DFT results

formula	space group	case	functional	volume [Å³/atom]	measured
rocksalt KBr	-	-	DFT (PBEsol)	35	volume = 35.94 Å³/atom (diffraction)
InBNAs	R3m	-	DFT (PBEsol)	13	-
fluorite-type Al2Pt	Fm-3m	(110) in-plane biaxial strain of +3%	revPBE	18	unstrained Al2Pt (Fm-3m): volume = 17.20 Å³/atom (diffraction)
ZnSe	-	-2.4% axial strain in the [001] direction	Stillinger-Weber (force field)	23	unstrained ZnSe (F-43m): volume = 22.55 Å³/atom (diffraction)